Calculated properties

Crystal & Space group & System & Method & Remark & Result & expt. \\
\hline
PdPtAgIn & I4/mmm & - & r²SCAN & - & theoretical density 12.97 g cm⁻³; mean nearest-neighbour (NN) spacing 2.786 Å; unit-cell edge length a 4.329 Å; lattice constant c 14.32 Å; avg. NN distance at the In site (12 neighbors) 2.872 Å & - \\
Tl2Se (thallium selenide) & No. 164 & - & r²SCAN & - & electronic DOS in a window of about ±0.2 eV centered on the Fermi energy 0.039 states/eV per atom & - \\
CaPdAu & Imma & - & r²SCAN & - & bulk resistivity at room temperature 11 μΩ·cm & - \\
PtCd3 & Pmmm & on the lattice of PtAu3 & HISS & - & computed band-gap energy 0.0 eV & - \\
Sr6Ca2N4Se & No. 160 & (0001) plane strained biaxially by +1.6% & r²SCAN & - & strain energy per atom 3.199 meV atom⁻¹; ⟨σ∥⟩ (tension positive) 1.165 GPa & - \\
Zr2AlN (zirconium aluminum nitride) & No. 12 & - & HSE06 & - & electronic DOS in a window of about ±0.4 eV centered on the Fermi energy 0.298 states/eV per atom; highest Gamma-point phonon wavenumber of the calculated cell 532.5 cm^-1 & - \\
CaGe (calcium germanide) & No. 63 & - & PBEsol & without LO-TO splitting & maximum zone-center phonon frequency (no LO-TO splitting) 223 cm^-1 & - \\
zinc-blende ZnS & F-43m & - & r²SCAN & - & cell volume per atom 20 A^3/atom & volume = 20.51 Å³/atom (diffraction) \\
Cu3Si & P63/mmc & - & HSE06 & - & cell volume per atom 12 A^3/atom & - \\
Pb2LaNbO6 & I4/m & - & PBEsol & - & CBM effective mass 0.33 m0 & - \\
TaMo2SiC4 & No. 156 & - & r²SCAN & - & E_form 0.1 eV atom⁻¹ & - \\
ordered Ba0.5Ca0.5 & No. 59 & - & rev-vdW-DF2 & doubtful: it includes the strain energy of another functional's geometry & E_form 0.0 eV atom⁻¹ & - \\